First-principles data

We ran EV93 on CdLa2SiO6 in R-3 and found that its electron effective mass m* is 0.98 m₀.

We ran GGA-PBEsol on tetragonal W3Ta4 in I4/mmm and found that its bulk modulus is 252 GPa.

When monoclinic Al3InAs3P in Pm is calculated with r²SCAN, the formation enthalpy is -0.6 eV/atom.

When tetragonal RhRuMoSi in I4/mmm is calculated with RPA@r2SCAN, the formation enthalpy is -0.4 eV/atom.

We ran r2SCAN+D3(BJ) on trigonal Bi4S4I3Cl in P3m1 and found that its maximum zone-centre vibrational frequency of the computational cell is 247.8 cm-1 and its BiSCl–BiSI mixing energy (P3m1 endmembers as reference) is 3.288 meV per atom.

We ran HSE06+D3 on trigonal TiP2O6F2 in P-3m1 (remark: without LO-TO splitting) and found that its highest optical phonon frequency at Γ is 1187 cm-1.

We ran r²SCAN on orthorhombic PbAg2STe2 in Cmc2_1 (cell parameters taken from Ag2GeSTe2) and found that its density of electronic states g(E) within roughly 0.4 eV on either side of the Fermi level is 0.423 states/eV per atom.

When tetragonal Nb3Hf in P4/mmm is calculated with LDA (VWN), the density of electronic states g(E) within roughly 0.2 eV on either side of the Fermi level is 1.718 states/eV per atom and the avg. Fermi velocity vF is 4.212 10⁵ m/s.

When Pb3ZnSTe2Se in Pm (-2.4% uniaxial strain along [001]) is calculated with HSE, the a-axis length is 7.649 Å, the length of lattice vector b is 4.400 Å, the c lattice constant is 7.560 Å, the ρ_calc is 7.024 g cm⁻³, the mean nearest-neighbour distance is 2.700 Å and the shortest S–neighbor distance in the first coordination shell is 2.750 Å.

When orthorhombic SnSiGe2 in Pmm2 (ε = -2.4% along [100], all other strain components zero) is calculated with r²SCAN, the calculated bandgap energy is 0.0 eV.

When monoclinic CdLi2SiS3Te in Cm is calculated with r²SCAN, the ρ_calc is 3.454 g cm⁻³, the mean nearest-neighbour distance is 2.308 Å, the a-axis length is 8.125 Å, the length of lattice vector b is 7.915 Å, the c lattice constant is 6.854 Å and the β (conventional cell) is 124.4 degrees.

We ran GGA-PBEsol on orthorhombic Pt3Ti5 in Cmmm (remark: without LO-TO splitting) and found that its highest optical phonon frequency at Γ is 294 cm-1.

When 15R-zinc(II) sulfide (ε = -4.5% along [1-100], all other strain components zero) is calculated with DFT-LDA, the strain-induced change in total energy is 16.21 meV per atom and the uniaxial stress (+ tensile, − compressive) is -6.163 GPa.

When hexagonal Al3CoNb3Si2 in P-62m is calculated with r²SCAN, the bulk resistivity at room temperature is 51 μΩ-cm.

When BeAg2SiO4 in I-4 is calculated with HSE, the electron effective mass m* is 0.42 m₀.

When rhombohedral Al3NiPt2 in R3m ((11-20) in-plane biaxial strain of +0.5%) is calculated with r²SCAN, the volume per atom is 16 Å³ per atom.

When cubic OsYNaH6 in F-43m (at 8 GPa) is calculated with MACE-MPA-0 (machine-learned potential), the volume per atom is 9 Å³ per atom.

We ran HSE on monoclinic Be2LiNaSb2 in C2/m and found that its calculated bandgap energy is 1.4 eV.

We ran HSE on TiTa2CN2 in P-3m1 (remark: without LO-TO splitting) and found that its highest optical phonon frequency at Γ is 704 cm-1.

We ran r²SCAN on tetragonal SnZn2In3 in P4/mmm and found that its ρ_calc is 7.305 g cm⁻³, its mean nearest-neighbour distance is 3.047 Å, its a-axis length is 3.245 Å, its c lattice constant is 12.82 Å and its mean first-shell distance ⟨R⟩ for the In site is 3.010 Å.

We ran PET-MAD-S 1.6 (machine-learned potential) on monoclinic Pb2Zn4Se4TeS in Cm and found that its frequency of the lowest Γ-point optical mode (negative values denote imaginary frequencies) is 24.60 cm-1.

When tetragonal YLa2Mg in P4mm ((001) in-plane biaxial strain of -1.6%) is calculated with r²SCAN, the frequency of the lowest Γ-point optical mode (negative values denote imaginary frequencies) is 63.78 cm-1.

We ran GGA-PBEsol on tetragonal AlB4P4Sb in I-4 and found that its transverse sound velocity vt of the polycrystalline aggregate is 5.290 km/s and its elastic Debye temperature θD is 716.9 K.

When SnO2 in Cc is calculated with r²SCAN, the volume per atom is 22 Å³ per atom. Experiment gives SnO2 (P42/mnm) a volume of 11.91 Å³/atom (diffraction).

We ran AM05 on Ti3Mo3Ge2Si in P-62m (+2% uniaxial strain along [0001]) and found that its volume per atom is 15 Å³ per atom.

We ran GGA-PBEsol on FeIr4 in R-3m and found that its elastic modulus C13 is 164.4 GPa, its elastic modulus C33 is 630.5 GPa, its elastic modulus C44 is 177.6 GPa, its maximum site-projected spin moment is 2.411 μB, its VRH Poisson's ratio is 0.243 and its speed of sound (longitudinal, polycrystalline) is 5.485 km/s.

When BePb3S2Te2 in R3m is calculated with optB86b-vdW, the electron effective mass m* is 0.62 m₀.

We ran HSE on Pb2CdS3 in Immm (+3% biaxial strain in the (001) plane) and found that its frequency of the lowest Γ-point optical mode (negative values denote imaginary frequencies) is -86.20 cm-1.

We ran r²SCAN on tetragonal CuKCl2 in I-42d ((001) in-plane biaxial strain of +0.75%) and found that its strain along the (001) plane normal is -1.102 %.

When scheelite lutetium orthoniobate ((001) in-plane biaxial strain of +1%, no out-of-plane cell relaxation) is calculated with GGA-PBEsol, the frequency of the lowest Γ-point optical mode (negative values denote imaginary frequencies) is 102.8 cm-1, the one-third of the trace of the high-frequency dielectric tensor is 4.992, the isotropically averaged refractive index n(λ → ∞) is 2.234 and the double refraction (ne − no) is -0.087.

We ran vdW-DF on trigonal PtSnHfS6 in P312 and found that its directionally averaged hole effective mass (harmonic mean) is 1.387 m₀.

When tetragonal tungsten(VI) oxytetrachloride in I4 ((001) in-plane biaxial strain of -1%) is calculated with HSEsol, the calculated bandgap energy is 2.9 eV.